We ran PBE+U on CuNi5F12 (Cmmm) and found that its atomic volume is 11.5 Å³/atom.

We ran DFT (LDA) on tetragonal InBaP (I41md) (under 3 GPa pressure) and found that its atomic volume is 26.6 Å³/atom.

We ran DFT-PBE on cubic AlMo6Ti (Pm-3) (ε_[111] = +3%, uniaxial) and found that its atomic volume is 15.8 Å³/atom.

We ran SevenNet-0 (machine-learned potential) on purple plague (AuAl2) (Fm-3m) and found that its atomic volume is 18.6 Å³/atom. When it is measured, the volume is 18.00 Å³/atom (diffraction).